crystal	symmetry	system	functional	remark	calculated minimum direct band gap [eV]	experimental value
gallium trifluoride (GaF3)	R-3c, #167	using the r²SCAN-relaxed structure	CAM-B3LYP	-	11.08	band gap 9.6 eV (rhombohedral)
alpha-aluminium oxide	-	-	HSE06+D3	-	8.43	band gap 8.8 eV (α (sapphire))
smithsonite (zinc(II) carbonate)	-	-	DFT (PBEsol)	-	4.60	-
bismuthinite (bismuth trisulfide)	-	-	HSEsol	-	1.98	Bi2S3 (Pnma): smallest direct gap 1.7 eV (electrodeposited film)
Pb2V2O5(SeO3)2	P-1	-	DFT-LDA	-	2.36	-
antifluorite dipotassium telluride	-	-	hybrid DFT (HSE06)	-	2.97	-
2-MnP4	P-1	-	SCAN	-	0.82	MnP4 (monoclinic 8-layer (8L), C2/c): band gap 0.28 eV (single crystal, thermal gap, twice the resistivity activation energy, resistivity vs temperature)
Na2In2SiS6	Cc, #9	using the r²SCAN-relaxed structure	TASK	-	3.90	band gap 3.27 eV (monoclinic)
zinc hexathiohypodiphosphate (Zn2P2S6)	C2/m, #12	-	r2SCAN+rVV10	-	2.82	-
colquiriite lithium calcium hexafluoroaluminate	-	-	hybrid DFT (HSE06)	-	10.15	optical gap 10.7 eV (optical absorption edge)
Hg3Se2Br2	C2/m	-	DFT (PBEsol)	-	1.36	band gap 2.22 eV (direct)
antimony telluride iodide (SbTeI)	C2/m, #12	-	r2SCANh	-	1.81	-
Bi7O5F11	C2	on the r2SCAN structure	QSGW	-	7.28	band gap 4.05 eV (UV-vis diffuse reflectance)
Cs4Ge(P2Se6)2	Pca2_1, #29	at the r2SCAN+rVV10 geometry	HISS	-	2.44	-
Ba2HgS5	Pnma, #62	at the r2SCAN+rVV10 geometry	G₀W₀@PBE	-	3.03	-
sulvanite Cu3NbS4	P-43m	-	HSEsol	-	3.17	-
cubic scandium(III) oxide	-	-	revPBE+D3	-	3.94	band gap 6.0 eV (approximate)
LiCu3TiS4	P-43m, #215	using the r²SCAN-relaxed structure	DD-r2SCANH with spin-orbit coupling	-	3.23	-
alpha-antimony tritelluride	-	-	DFT (PBE)	-	0.26	-
Ga2Sn2S5	Pna2_1, #33	using the r²SCAN-relaxed structure	an optimally tuned hybrid with spin-orbit coupling	-	2.61	-
Tl3TaS4	I-43m, #217	-	DFT (PBE)	-	2.61	band gap 2.7 eV (optical absorption edge)
Cs2AgF4	Cmce, #64	-	r2SCANh	-	2.49	-
Tm2S3	Ia-3	-	OFR2	4f levels left out	2.31	-
carbon (C)	Fd-3m, #227	using the r²SCAN-relaxed structure	hybrid DFT (HSE06)	-	7.00	smallest direct gap 7.3 eV (diamond, Γ25'v to Γ15c)